Calculated properties

According to MACE-MPA-0 (machine-learned potential), Tl2CuInCl6 in P-3m1 has a volume of 29 Å³ per atom.
At the r²SCAN level, Ga3Sb2As in P3m1 shows a volume of 27 Å³ per atom.
According to GGA-PBE, BaSrHf2O6 in P4/mmm (9 GPa) has a volume of 14 Å³ per atom.
At the rev-vdW-DF2 level, delta-HfN shows a volume of 11 Å³ per atom. Experimentally, it has a volume of 11.53 Å³/atom (diffraction).